First-principles data

[rev-vdW-DF2] NpOI (space group P4/nmm): length of lattice vector a = 3.980 Å, cell parameter along the c axis = 9.047 Å, theoretical density = 8.807 g/cm3, average nearest-neighbour interatomic distance = 2.654 Å, mean interatomic distance between iodine and its 17 nearest neighbouring atoms = 3.794 Å; vs lab value: a = 4.051, c = 9.193 Å (diffraction)
[DFT (r2SCAN)] WCo5Al4 (space group P4/mmm), (101) face, film thickness 10.9 Å: workfunction = 3.90 eV